First-principles data

In the lab, PuSi (Pnma) shows a saturation moment per atom of 0.165 μB (saturation magnetisation). When PuSi (Pnma) is calculated with PBEsol+SOC, the magnetic moment is 2.58 μB/atom.

When monoclinic ordered Ga$_2$Te$_{0.5}$Se$_{2.5}$ (C2) is calculated with LDA, the theoretical band gap is 0.00 eV.

We ran r2SCAN on In2Al4As5Bi (P3m1) (-2.25% biaxial strain in the (0001) plane) and found that its volume is 25.2 Å³/atom.

When tetragonal CrHfN (P4/nmm) (+2% uniaxial strain parallel to [001]) is calculated with r2SCAN, the theoretical band gap is 0.00 eV.

We ran r2SCAN on Sc3Zr3MnSb2 (P-62m) (at 2 GPa) and found that its density of states within about 0.2 eV of the Fermi level is 0.867 states/eV per atom, its spin polarisation near the Fermi level is 28.24 % and its largest spin moment on one atom is 2.182 μB.

When trigonal GaIn$_7$Sb$_5$As$_3$ (P3m1) is calculated with r2SCAN, the volume is 32.0 Å³/atom.

When monoclinic Pb$_3$Te$_2$Br$_2$ (C2/m) (+1.5% equibiaxial strain in (001)) is calculated with PBEsol, the onset of strong absorption (10 per μm) is 1.661 eV, the reflectance at 589 nm is 47.92 %, the refractive index at 589 nm is 4.593, the extinction coefficient at 589 nm is 1.999, the refractive index at 193 nm is 1.171 and the extinction coefficient at 193 nm is 1.205.

We ran HISS on tetragonal InAu$_6$Sb (I4/mmm) and found that its density of states within about 0.2 eV of the Fermi level is 0.224 states/eV per atom.

Experimentally, B (amorphous) has a smallest direct gap of 1.38 eV (film, from spectral dependence of imaginary permittivity, optical constants). We ran TPSS on alpha-boron (R$\bar{3}$m) and found that its theoretical smallest direct gap is 1.876 eV.

When monoclinic CaGe$_3$Te$_4$ (Pm) is calculated with r2SCAN, the electron effective mass is 0.22 m_e.

We ran PBEsol on UNiP2 (P4/nmm) (+0.5% biaxial strain in the (001) plane) and found that its theoretical band gap is 0.00 eV.

When RbAlP (C2/m) (-0.8% uniaxial strain along [010]) is calculated with PBEsol, the theoretical smallest direct gap is 1.161 eV.

When rhombohedral Hg$_2$Cd$_3$SSe$_4$ (R3m) (+2% uniaxial strain parallel to [0001]) is calculated with r2SCAN, the energy relative to the unstrained cell is 2.013 meV/atom and the uniaxial stress, positive in tension is 1.208 GPa.

We ran WC on tetragonal GaCo$_2$Sc$_3$ (P4/mmm) (FM) and found that its magnetic moment is 0.10 μB/atom.

When tetragonal AlLa$_2$O$_2$ (I4/mmm) is calculated with HSE06, the formation energy is -2.32 eV/atom.

When tetragonal Pd$_3$BaGe (I4mm) is calculated with MS-B86bl, the theoretical band gap is 0.00 eV.

When hexagonal GaPdHf (P$\bar{6}$2m) is calculated with MACE-MPA-0 (machine-learned potential) (remark: doubtful: it relaxed to a cell whose proportions differ from the given one's by over 8%), the bulk modulus is 147 GPa.

We ran BEEF-vdW on orthorhombic TaAl$_2$N$_3$O (Immm) and found that its density of states within about 0.2 eV of the Fermi level is 0.280 states/eV per atom.

When tetragonal Ni$_2$MnAs (P4/mmm) is calculated with PET-OMat-S (machine-learned potential), the bulk modulus is 110 GPa.

When trigonal Al$_3$Ga$_3$P$_4$N$_2$ (P3m1) is calculated with HSE06, the theoretical band gap is 0.63 eV.

We ran SevenNet-0 (machine-learned potential) on hexagonal Hf$_4$C$_2$AsSe (P$\bar{6}$m2) and found that its shear modulus (Hill average) is 74.10 GPa, its Young's modulus (Hill average) is 191.9 GPa, its elastic constant C11 is 238.3 GPa, its elastic constant C12 is 100.6 GPa, its elastic constant C13 is 115.7 GPa and its elastic constant C33 is 266.9 GPa.

When BaVCl6 (R-3) (spins up-up-down) is calculated with PBEsol, the largest spin moment on one atom is 1.016 μB, the energy relative to the parallel start is 28.11 meV per V atom, the density of states within about 0.4 eV of the Fermi level is 0.500 states/eV per atom and the spin polarisation near the Fermi level is 31.78 %.

When cubic Pt$_3$NiSi$_8$ (Pm$\bar{3}$m) (+2.4% equibiaxial strain in (110)) is calculated with LAK (remark: doubtful), the refractive index at 589 nm is 3.217 and the extinction coefficient at 589 nm is 1.575.

When HfZr2S2Te3Se (Cm) (Cm order with 38% unlike pairs) is calculated with HISS (remark: doubtful: it includes the strain energy of another functional's geometry), the energy relative to the Cm order with 44% unlike pairs is -2.639 meV/atom.